* Sb2SeTe2, sheet, +1% uniaxial strain along a shortest lattice vector, other dimensions held: HSE06@PBE computed Eg^dir 1.165 eV
* SrBaHfTiO6 in P4/mmm, on the lattice of SrBaHfZrO6: HSE03 computed Eg^dir 2.977 eV
* Zn2PBr in R3m, +2% biaxial strain in the (0001) plane, other dimensions held: LDA strain energy 7.858 meV/atom, average in-plane stress (σxx + σyy)/2 (tensile > 0) 2.998 GPa
* InSbPAs in Pmm2: PBE (remark: doubtful) density of states within about 0.2 eV of the Fermi energy 0.258 states/eV per atom, mean Fermi velocity ⟨vF⟩ 5.977 10⁵ m/s
* Sc4AlN5 in I4/mmm, +2% uniaxial strain along [100]: SevenNet-l3i5+D3(BJ) (machine-learned potential) volume 10.8 Å³ per atom
* GeZr2O6 in Immm: PBE average electron effective mass 0.54 m_e
* GaB₃N₂P₂ in Pmm2: HSE06@PBE computed bandgap energy 1.22 eV
* SnSSe in Cc, uniaxial strain ∥ [010]: -0.8%: MACE-MPA-0 (machine-learned potential) strain energy 0.064 meV/atom, uniaxial tensile stress (negative in compression) -0.084 GPa
* Al7InN4P4 in Cm: PBE (remark: doubtful) directional harmonic mean hole mass ⟨1/mh*⟩⁻¹ 0.446 m_e
* Sn₂PbBaO₆ in Amm2, -1% isotropic strain within the (001) plane: r2SCAN computed Eg^dir 2.617 eV
* Li2AuAgSn2 in P-6m2, +2% biaxial strain in the (0001) plane, other dimensions held: PBE density of states within about 0.2 eV of the Fermi energy 0.270 states/eV per atom
* ordered In₀.₅Ga₀.₂₅Al₀.₂₅P in R3m, at 1 GPa: r2SCANh computed bandgap energy 1.82 eV [lab value: In0.5Ga0.25Al0.25P (alloy, F-43m) at ambient pressure: band gap 2.25 eV (disordered alloy, at direct-indirect crossover composition)]
* Nb₂LaKO₆ in P4/mmm, -1% isotropic strain within the (100) plane: MACE-MPA-0 (machine-learned potential) volume 13.3 Å³ per atom
* NiSiAs in F4̄3m: LDA volume 14.6 Å³ per atom
* Co₄NiZnS₈ in F4̄3m: PET-OMat-S (machine-learned potential) (remark: without LO-TO splitting) highest optical phonon frequency at Γ 397 cm-1
* ordered Si₂.₅Sn₀.₅C₂ in R3m: GFN1-xTB (tight binding) density of states within about 0.2 eV of the Fermi energy 0.140 states/eV per atom
* Sn4SSe2Te in Pmmm, +2.25% shear strain between [001] and [010]: rev-vdW-DF2 strain energy 0.599 meV/atom, σ_shear 0.299 GPa
* Nb₂NiS₅ in Cmcm: PBE+D3(BJ) computed bandgap energy 0.00 eV
* In₃PAs₂ in Imm2: SevenNet-0 (machine-learned potential) (remark: without LO-TO splitting) highest optical phonon frequency at Γ 287 cm-1
* WSnS₄ in Cm: PBE+D3(BJ) computed bandgap energy 0.00 eV
* GaIn5N6 in P3m1: GFN1-xTB (tight binding) volume 16.6 Å³ per atom
* sodium sulfide in P4₂/mnm: LDA+SOC average electron effective mass 0.29 m_e
* zinc-blende gallium nitride in F4̄3m: PBE ΔHf -0.46 eV atom⁻¹ [lab value: GaN (P63mc): formation enthalpy -130 kJ/mol, or -0.67 eV per atom (a quantity whose measured values have been debated)]
* NbHfRu₄Si₄ in P4/mmm: BLYP density of states within about 0.2 eV of the Fermi energy 0.651 states/eV per atom
* YMgKH₆ in P3m1: HSE06 computed Eg^dir 3.268 eV
* HfSiO4 in Cmmm: GW (G₀W₀@PBE) computed bandgap energy 3.91 eV [lab value: HfSiO4 (amorphous): band gap 6.0 eV]
* lutetium titanate in Fd3̄m, with the lattice vectors of Lu₂Hf₂O₇: r2SCAN computed bandgap energy 2.94 eV
* rutile tin dioxide, at 6 GPa: PBE0@PBE computed bandgap energy 3.43 eV [lab value: SnO2 (tetragonal, P42/mnm) at ambient pressure: band gap 3.6 eV]
* arsenic telluride in C2/m: PET-OMat-S+D3(BJ) (machine-learned potential) volume 27.6 Å³ per atom [lab value: volume 28.47 Å³/atom (diffraction)]
* ordered In₀.₂₅Ga₀.₂₅Al₀.₅P₀.₂₅As₀.₇₅ in Amm2: PBEsol cell length a 4.047 Å, lattice constant b 8.110 Å, unit-cell edge length c 11.43 Å, D_calc 4.377 g cm⁻³, average nearest-neighbor distance 2.456 Å
* AlIn₂ScO₆ in P6̄m2, with the lattice vectors of ScGa₂AlO₆: HSE06 computed bandgap energy 4.81 eV
* PtGe₄ in P4/nbm: LAK (remark: doubtful: it includes the strain energy of another functional's geometry) ΔHf 0.14 eV atom⁻¹